DFT results

r2SCAN meta-GGA run on Ca4NiSe6 (R-3c) finished: E_f = -1.60 eV per atom
r2SCAN meta-GGA run on MnB₂ (Pmmn, no. 59) finished: E_f = -0.23 eV per atom [expt.: MnB2 (P6/mmm): formation enthalpy -63.4 kJ/mol (at 298 K, by high-temperature solution calorimetry)]